Simulation summary

* CaCu5-type LaCu5: RPBE electronic density of states near the Fermi level (within about 0.4 eV) 0.624 states/eV per atom
* MgIn2 (space group C2/m), (010) surface, 4.3 Å film: PBEsol electronic density of states near the Fermi level (within about 0.2 eV) 0.693 states/eV per atom
* FeNiB2(010) surface (space group P2_1/m), 9.0 Å thick film: PBEsol (remark: doubtful) surface energy γ 3.31 J/m^2
* TiTaGe2Si2(100) surface (space group C2), 6.4 Å thick film: PBEsol surface energy γ 1.96 J/m^2
* boron nitride (BN) (space group P-6m2), free-standing 2D crystal, 2-layer: LDA cleavage energy 0.19 J/m^2
* thorium monoarsenide (ThAs) (space group Fm-3m): SCAN atomic volume 26.9 Å³ per atom; vs experiment: volume = 26.62 Å³/atom (diffraction)
* β-silicon nitride, oxygen replacing nitrogen (O_N) (site 1 of 2), on 1 of 16 sublattice sites: PBE (remark: doubtful: it includes the strain energy of another functional's geometry) substitution energy 1.03 eV
* PdSeS(010) surface (space group Pca2_1), 11.4 Å thick film: PBEsol surface energy γ 0.87 J/m^2
* In2SeS (space group R3m), sheet, 2 layers: PBE0@PBE calculated min. direct gap 2.549 eV
* ordered InP0.8As0.2(11-20) surface (space group R3m), 8.5 Å thick film: AM05 (remark: doubtful: it includes the strain energy of another functional's geometry) surface energy γ 0.59 J/m^2
* rock-salt zirconium mononitride (space group Fm-3m), neutral vacant zirconium site (Va_Zr), supercell of 54 atoms, under nitrogen-rich conditions: LDA (remark: doubtful: it includes the strain energy of another functional's geometry) ΔE_f -0.43 eV
* LiRuGa2(110) surface (space group Fm-3m), 6.4 Å thick film: PBEsol electronic density of states near the Fermi level (within about 0.2 eV) 0.492 states/eV per atom
* Pd3Ag (space group I4/mmm): PBEsol atomic volume 15.0 Å³ per atom
* HgZnSe2 (space group P3m1), (11-20) surface, 6.2 Å film: revPBE calculated min. direct gap 1.644 eV
* zinc-blende Si0.5Ge0.5, bismuth replacing silicon (Bi_Si), 12.5% Bi substitution: PBEsol lattice parameter a 5.656 Å, avg. dopant–NN distance (4 neighbors) 2.680 Å, ΔV/V (per-atom volumes) 5.476 %
* strontium stannate (SrSnO3) (space group R-3), vanadium replacing tin, on 1 of 6 sublattice sites: AM05 net spin magnetization integrated over the cell 1 Bohr magnetons, maximum local spin moment 0.907 Bohr magnetons
* PbSi5C6(10-10) surface (space group P31m), 9.6 Å thick film: PBE calculated band gap 1.52 eV
* Mo4SSeTe6 (space group Pm): LDA calculated largest gap near E_F 0.395 eV, calculated HOMO-LUMO gap 0.395 eV
* quartz-type germania(0001) surface, 5.7 Å thick film: r2SCAN mean nearest-neighbour distance 1.695 Å, slab thickness between the outermost nuclei 4.840 Å, minimum interatomic distance 1.630 Å
* monoclinic cupric fluoride(010) surface, 11.6 Å thick film: PBEsol work function φ 7.27 eV
* Hf2ZrTi2N5 (space group Imm2), (010) surface, 6.6 Å film: PET-OMat-S (machine-learned potential) surface energy γ 1.08 J/m^2
* GeBi3SbTe7 (space group P3m1): HSEsol calculated largest gap near E_F 0.757 eV, calculated HOMO-LUMO gap 0.757 eV
* orthorhombic iron ditelluride(001) surface, 7.7 Å thick film: PBEsol (remark: doubtful) calculated band gap 0.00 eV; vs experiment: bulk FeTe2 (marcasite, Pnnm): band gap = 0.92 eV (polycrystal, thermal gap, from data above 600 K)
* Ti2CN(010) surface (space group Pmmn), 6.4 Å thick film: PBEsol mean nearest-neighbour distance 2.075 Å, slab thickness between the outermost nuclei 4.361 Å, minimum interatomic distance 2.007 Å